lithium cobalt dioxide [P63/mmc] by DSH -> theoretical E$_{g}$^dir 5.694 eV
KP3O8 [C2/m] by LDA -> ΔH$_{f}$ -2.4 eV atom⁻¹
AgBC4N4 [P-43m] by PBEsol+D3(BJ) -> CBM effective mass 2.82 mₑ
MgO$_{5}$Si$_{2}$ [No. 63], at the lattice parameters of MgTi$_{2}$O$_{5}$ by HSE06 -> theoretical energy band gap 4.6 eV
C$_{20}$H$_{10}$N$_{2}$ [No. 2], under 3 GPa pressure by r2SCAN+D3(BJ) -> CBM effective mass 2.12 mₑ
BaHO$_{2}$V [No. 123] by PBEsol+DMFT -> largest local d moment surviving at long times in the paramagnet 1.908 μ_B, largest instantaneous d-shell magnetic moment 2.210 μ_B, effective mass enhancement 7.432
Sb2O3 [P21/m], at 8 GPa by r2SCAN+D3(BJ) -> average volume per atom 15 Å^3/atom; vs experimental value: Sb2O3 (Fd-3m) at ambient pressure: volume 17.10 Å³/atom (diffraction)
HfMg$_{2}$N$_{4}$Zr [No. 10], -1% isotropic strain within the (001) plane by HSE06 -> average volume per atom 11 Å^3/atom
Ge$_{2}$Se$_{3}$Sn$_{4}$Te$_{3}$ [No. 10], +0.5% isotropic strain within the (001) plane by PBEsol -> theoretical energy band gap 0.0 eV
Mo$_{3}$Ta$_{4}$ [No. 12], +1% biaxial strain parallel to (001), zero out-of-plane strain by MACE-MPA-0 (machine-learned potential) -> strain energy E$_{s}$ 6.067 meV atom⁻¹, average of the two in-plane principal stresses (tension taken as positive) 5.533 GPa
Ca$_{5}$P$_{8}$ [No. 12], +1% isotropic strain within the (001) plane by r2SCAN -> theoretical energy band gap 1.5 eV
γ-Si3N4 [Fd-3m] by DD-RSH-CAM -> theoretical E$_{g}$^dir 5.506 eV, median optical transition energy 12.62 eV; vs experimental value: band gap 4.85 eV (powder, soft X-ray emission and absorption)
Hf2NbMo3 [R-3m] by mBEEF -> average volume per atom 18 Å^3/atom
Si$_{7}$Sn [No. 115] by PBE0@PBE -> theoretical E$_{g}$^dir 1.469 eV
C$_{2}$H$_{8}$N$_{6}$NiS$_{2}$ [No. 14] by HSE06 -> theoretical E$_{g}$^dir 3.327 eV
Mg2GeSe4 [Fd-3m] by LDA (remark: doubtful: it includes the strain energy of another functional's geometry) -> ΔH$_{f}$ -0.7 eV atom⁻¹
FePd [No. 166] by EAM (force field) (remark: without LO-TO splitting) -> highest phonon wavenumber at q = 0 (without LO–TO splitting) 245 1/cm
Ag$_{2}$GeMgSe$_{4}$ [No. 121] by PBEsol0 -> theoretical E$_{g}$^dir 1.688 eV
CoFe$_{3}$Ni$_{4}$ [No. 123] by SCAN (remark: doubtful: it includes the strain energy of another functional's geometry) -> ΔH$_{f}$ -0.1 eV atom⁻¹
BiIn$_{6}$Ni$_{2}$Pd [No. 6] by SevenNet-0 (machine-learned potential) -> ΔH$_{f}$ -0.2 eV atom⁻¹
AlAs$_{3}$Ga$_{3}$Sb [No. 160] by GFN1-xTB (tight binding) (remark: without LO-TO splitting) -> highest phonon wavenumber at q = 0 (without LO–TO splitting) 312 1/cm
TiC [P-6m2], on the lattice of WC by TASK -> theoretical energy band gap 0.0 eV
KSe$_{2}$Ti [No. 15] by PBEsol -> maximum local spin moment 0.812 μ_B
GaP [No. 205] by PBEsol+D3(BJ) -> theoretical E$_{g}$^dir 0.234 eV; vs experimental value: GaP (F-43m): smallest direct gap 2.76 eV (300 K)